With DFT-r2SCAN, we obtain for PtAu5 (C2/m, No. 12) a formation energy of 0.01 eV per atom.
With vdW-DF, we obtain for RuCoCuAl (P4mm) (+1.5% shear strain between [001] and [110]) a magnetic moment of 0.34 μB per atom.
Calculations on Bi7SbS12 (Pm, No. 6) with HSE12 yield a calculated smallest direct gap of 2.217 eV.
With HSE06+D3, we obtain for C11H13ClN2O (P-1) a volume of 9.6 Å³ per atom. Experimentally, it has a volume of 9.93 Å³/atom (296 K, diffraction).
With GAM, we obtain for FeAu (Pm-3m, No. 221) (remark: not the ground state) a calculated band gap of 0.00 eV.
Calculations on K3Ba6Bi2SbO3 (C2/m, No. 12) with DFT-r2SCAN yield an electron effective mass of 0.16 electron masses.
Calculations on Xe (P63/mmc, No. 194) with SCAN+rVV10 yield a volume of 57.7 Å³ per atom.
With DFT-r2SCAN, we obtain for BaCdPF (P4/nmm, No. 129) a density of 5.532 g/cm³, a mean distance to the nearest neighbour of 2.676 Å, a lattice constant a of 4.348 Å, a lattice constant c of 9.516 Å and a mean distance from the P site to its 4 nearest neighbours of 2.708 Å. Measurements on BaCdPF (P4/nmm) find a = 4.33 Å (powder).
With DFT-PBEsol, we obtain for Ca3Al3Sn2VO14 (P321, No. 150) an onset of strong absorption (10 per μm) of 2.308 eV, a reflectance at 589 nm of 19.14 %, a refractive index at 589 nm of 2.550, an extinction coefficient at 589 nm of 0.109, a refractive index at 193 nm of 1.888 and an extinction coefficient at 193 nm of 0.826.
With DFT-r2SCAN, we obtain for FeRu3Al12 (Amm2, No. 38) a volume of 16.7 Å³ per atom.
Calculations on YAuOSe (Cmme, No. 67) with DFT-r2SCAN yield a calculated smallest direct gap of 0.869 eV.
With SevenNet-0 (machine-learned potential), we obtain for FeCr2SnO6 (R3, No. 146) (remark: without LO-TO splitting) a highest zone-center phonon of 628 cm⁻¹.
Calculations on Ti4IrAu (P4/mmm, No. 123) with SevenNet-0 (machine-learned potential) yield a lowest optical phonon at the zone centre (negative if imaginary) of 55.83 cm⁻¹.
With DFT-PBEsol, we obtain for pre-perovskite PbTiO3 a formation energy of -2.35 eV per atom. In the lab, PbTiO3 (tetragonal, P4mm) shows a formation enthalpy of -1145.2 kJ/mol (298 K).
Calculations on scheelite-type ErAsO4 with MACE-MPA-0 (machine-learned potential) yield a bulk modulus of 145 GPa.
Calculations on Mo2Co3Al (P63/mmc, No. 194) with PET-OMat-S (machine-learned potential) yield a bulk modulus of 219 GPa.
Calculations on TiCr2S6 (C2/m, No. 12) (under uniaxial strain of -1.5% in the [010] direction) with DFT (LDA) yield a calculated band gap of 0.00 eV.
Calculations on Pd5NiGe4 (Pm, No. 6) (under uniaxial strain of +1.5% in the [100] direction) with DFT-r2SCAN yield a volume of 15.6 Å³ per atom.
Calculations on LaCu2BiO2Te2 (Cmm2, No. 35) with PBEsol+D3(BJ) yield a median energy of the optical transitions of 3.019 eV.
Calculations on Ba2SrIn2As4 (C2/m, No. 12) (under biaxial strain of +0.8% in the (001) plane) with PET-OMat-S (machine-learned potential) yield an energy relative to the unstrained cell of 0.785 meV/atom and a mean in-plane stress, positive in tension of 0.500 GPa.
Calculations on Sc3Co2Ga (P4/mmm) (spins ferromagnetic) with WC yield a calculated band gap of 0.00 eV.
Calculations on AuZn5 (Amm2, No. 38) with DFT-r2SCAN (remark: doubtful: two programs disagree under PBEsol) yield a refractive index at 193 nm of 0.560.
Calculations on YScInN3 (Imm2) (-0.75% uniaxial strain along [001]) with DFT-PBEsol yield a hole mass (harmonic mean over directions) of 0.579 m_e, an energy relative to the unstrained cell of 0.704 meV/atom and a uniaxial stress, positive in tension of -2.211 GPa.
With DFT-r2SCAN, we obtain for Au2Ag2Ga (P4/mbm) (-3% uniaxial strain along [110]) (remark: doubtful) an energy relative to the unstrained cell of 3.926 meV/atom.
With HSEsol, we obtain for Mn5Co6Ga (Cmmm, No. 65) (remark: doubtful: the cell isn't fully relaxed) a calculated band gap of 0.00 eV.
With GAM, we obtain for Pb2Cd2SnS5 (I4mm, No. 107) (under biaxial strain of +0.5% in the (110) plane) an energy relative to the unstrained cell of 0.125 meV/atom and a mean in-plane stress, positive in tension of 0.373 GPa.
With MVS, we obtain for TiTaMn4 (P-3m1, No. 164) (remark: doubtful) a density of states within about 0.4 eV of the Fermi level of 0.762 states/eV per atom, a spin polarisation near the Fermi level of 41.25 % and a largest spin moment on one atom of 1.684 μB.
With DFT-r2SCAN, we obtain for LiCN (Cc, No. 9) (at 0.5 gigapascals) a volume of 13.8 Å³ per atom. Measurements on LiCN (Pnma) at ambient pressure find a volume of 17.69 Å³/atom (diffraction).
With r2SCAN-L, we obtain for ordered Na0.5K2.5P (P3m1, No. 156) a formation energy of -0.31 eV per atom.
With PBE0, we obtain for CsOsF6 (R-3m, No. 166) a calculated band gap of 4.58 eV.
Calculations on La2TaNbO8 (P2) (+0.75% shear strain between [100] and [010]) with DFT-HSE06 yield a calculated band gap of 5.15 eV.
With DFT-HSE06, we obtain for In2F3 (C2/m) (+1.5% biaxial strain in the (001) plane) a calculated band gap of 2.13 eV.